We ran AMSET without the carriers' screening of phonons (r2SCAN's bands fitted to HSE06's, with spin-orbit coupling) on AgCuSiTe3 (No. 9) (temperature: 600, bands: hse06, carriers: electrons, doping: 19) and found that its Fröhlich scattering fraction for electrons in the impurity-free crystal at 600 K is 78 %, its electron POP scattering rate at 600 K (undoped crystal) is 24.6 per ps and its AMSET-predicted Seebeck coefficient α at 600 K for 10¹⁹ cm⁻³ electron doping is -221 uV/K.

When O12Si3W2 (No. 150) is calculated with r²SCAN, the maximum zone-center phonon frequency without the nonanalytic correction is 1280 cm^-1.

We ran HSE on BaCa4Se5 (No. 166) and found that its calculated minimum direct band gap is 3.45 eV.

We ran r2SCAN, for the best-conducting or the mean polarisation on Ac4AsS3 (No. 139) and found that its lowest plasmon excitation energy (polarization-averaged or polarized along the best-conducting direction) is 2.08 eV.

When the (105) As2CaRh2 surface (No. 139) is calculated with r²SCAN, the workfunction is 3.47 eV.

When O3W (No. 39) is calculated with HSE, the formation energy per atom is -2.11 eV/atom. In experiments on O3W (P21/c), the formation enthalpy is -842.9 kJ/mol.

We ran Boltzmann equation in r2SCAN on hexagonal La2O3 (temperature: 300) and found that its r2SCAN direction-averaged lattice thermal conductivity κL at 300 K is 4.1 W m⁻¹ K⁻¹, its 300 K lattice thermal conductivity (LTC) in the lowest-κ direction from r2SCAN Boltzmann transport calculations is 3.99 W m⁻¹ K⁻¹, its lattice thermal conductivity anisotropy ratio κ_max/κ_min at 300 K (BTE, r2SCAN) is 1.03, its average relative linewidth ⟨Γ/ω⟩ at 300 K from the r2SCAN phonon Boltzmann equation is 3.80 % and its Wigner coherence term as a fraction of the total lattice thermal conductivity at 300 K (r2SCAN, Boltzmann transport) is 7.00 %.

When TiSe5 (Cmcm) is calculated with r2SCAN+D4, the sliding barrier ΔE_slide is 2.82 meV Å⁻² and the sliding barrier ΔE_slide (larger value if there are two inequivalent gaps) is 2.82 meV Å⁻².